First-principles data

Compound, Space group, Case, Method, Remark, Result, expt.
GaCo₃C, #221, "Si on the C site, substituted fraction x = 1/7", HSEsol, -, electronic DOS in a window of about ±0.4 eV centered on the Fermi energy 0.338 states/eV per atom, -
RbPO₃ (rubidium metaphosphate), #14, -, MACE-MPA-0 (machine-learned potential), -, E_form -2.43 eV/atom, "formation enthalpy = -2.565 eV/atom (298.15 K, National Bureau of Standards evaluation of decomposition pressures)"
WTaN, #129, "(100) surface plane, slab thickness = 7.7 Å", rev-vdW-DF2, doubtful: it includes the strain energy of another functional's geometry, surface energy σ 3.78 J/m2, -
GaIn₃P₄, #24, "Sn on the In site (site 3 of 3), substituted fraction x = 1/12", r2SCAN+rVV10, -, theoretical largest eigenvalue gap in the neighborhood of the Fermi level 1.037 eV; theoretical ε(lowest unoccupied) − ε(highest occupied) 0.000 eV, "In0.75Ga0.25P (P63mc): band gap = 1.6 eV (nanostructure, 10 K, photoluminescence assigned to band-to-band emission)"
Al₈CuTi₃, #44, "neutral Ti monovacancy (site 2 of 3), 24-atom supercell, referenced to the pure elements", r2SCAN, -, defect formation enthalpy ΔHf 2.19 eV, -
YTe₂, #129, "(100) surface plane, slab thickness = 6.6 Å", PBEsol, -, electron work function 4.60 eV, -
ZnIrMg, #12, "neutral antisite Mg on the Zn sublattice, 36-atom supercell, referenced to the pure elements", PBEsol, -, defect formation enthalpy ΔHf 0.47 eV, -
Nb₅Te₄, #87, "(101) surface plane, slab thickness = 10.3 Å", PBEsol, -, theoretical energy band gap 0.00 eV, -
double perovskite La₂MgGeO₆, -, "As on the O site, substituted fraction x = 1/18", r2SCANh, -, theoretical largest eigenvalue gap in the neighborhood of the Fermi level 1.476 eV; theoretical ε(lowest unoccupied) − ε(highest occupied) 0.000 eV, -
RhKSe₂, #166, -, TASK, -, theoretical energy band gap 1.33 eV, -
VHf₃C₄, #221, "Ti on the Hf site, substituted fraction x = 1/12", SOGGA, -, electronic DOS in a window of about ±0.4 eV centered on the Fermi energy 0.354 states/eV per atom, -
SbI₃Cl₈, #2, "Se on the I site (next to 2 I), 16.7% Se-doped", r2SCAN+D3(BJ), -, total magnetization of the cell 1 Bohr magnetons; largest atomic spin magnetic moment 0.206 Bohr magnetons, -
ScIn₂LaO₆, #1, -, HSE06, -, theoretical energy band gap 3.84 eV, -
FeAl₉Ag₂Ti₄, #8, dopants close together, PBEsol, -, electronic DOS in a window of about ±0.4 eV centered on the Fermi energy 0.545 states/eV per atom; spin polarisation of the electronic states near the Fermi level -8.85 %; total magnetization of the cell 3.861 Bohr magnetons; largest atomic spin magnetic moment 2.135 Bohr magnetons, -
Mg4PtSi2, R-3m, -, r2SCAN, -, lattice parameter along the a axis 4.398 Å; lattice parameter c 25.25 Å; theoretical density 4.104 g/cc; average nearest-neighbor distance ⟨dNN⟩ 2.579 Å; shortest interatomic distance d_min 2.368 Å, -
GeSi₇, #115, "neutral antisite Ge on the Si sublattice (site 1 of 4), Ge-rich case, periodic cell with 64 atoms", optB88-vdW, doubtful: it includes the strain energy of another functional's geometry, defect formation enthalpy ΔHf 0.15 eV, -
CuAl2-type In₂Ag, -, "Li on the In site, substituted fraction x = 1/16", MACE-MPA-0 (machine-learned potential), -, substitution energy -0.49 eV, -
Sc₄Y₃N₇, #166, "neutral antisite Y on the Sc sublattice (site 1 of 2), 42-atom supercell, referenced to the pure elements", r2SCAN, -, defect formation enthalpy ΔHf 0.56 eV, -
InZnZr₄C₂, #187, "(11-20) surface plane, slab thickness = 8.3 Å", BEEF-vdW, doubtful: it includes the strain energy of another functional's geometry, surface energy σ 1.84 J/m2, -
AgBi3O4Br2, Amm2, -, SevenNet-0 (machine-learned potential), -, E_form -1.08 eV/atom, -
Al₄NiSc, #11, -, HSE06, -, theoretical energy band gap 0.00 eV, -
GaCuMn, #187, -, r2SCAN, -, electronic DOS in a window of about ±0.2 eV centered on the Fermi energy 0.468 states/eV per atom; average vF 5.604 10⁵ m/s; spin polarisation of the electronic states near the Fermi level -51.50 %; largest atomic spin magnetic moment 3.598 Bohr magnetons, -
Cu₈Si, #139, "(100) surface plane, slab thickness = 15.0 Å", HSE06, -, theoretical energy band gap 0.00 eV, -
Cd₃ZnCs₄As₄, #121, -, PBEsol, doubtful: the gap is so narrow that the bands may be crossed or inverted, theoretical energy band gap 0.04 eV, -
HfTiNbSi6, Imm2, -, LDA, doubtful: it includes the strain energy of another functional's geometry, E_form -0.46 eV/atom, -
2H-CuAlO2, P63/mmc, "(10-10) surface, 12.3 Å film", PBEsol, -, surface energy σ 1.08 J/m2, -
La10Sn4O3, I4/mmm, "neutral La vacancy (site 3 of 4), 34-atom cell, from the pure elements", r2SCAN+SOC, doubtful: it includes the strain energy of another functional's geometry, defect formation enthalpy ΔHf 2.50 eV, -
CoHfSi, #62, "Ag on the Hf site, substituted fraction x = 1/8", HSE06, -, substitution energy 2.83 eV, -
TaHfS₂Se₂, #8, "2D sheet, N = 2 layers", r2SCAN+D3(BJ), -, cleavage energy 0.44 J/m2, -
CdSn5Se6, C2/m, "(010) surface, 12.5 Å film", HSE06, -, "theoretical direct gap Eg,dir 1.343 eV", -
Al₄InP₂As₃, #44, "Mg on the Al site (site 1 of 4), substituted fraction x = 1/12", PBEsol, -, substitution energy 0.81 eV, -
Rh₃La₂Ge, #194, "(10-10) surface plane, slab thickness = 4.9 Å", r2SCAN, -, electron work function 2.82 eV, -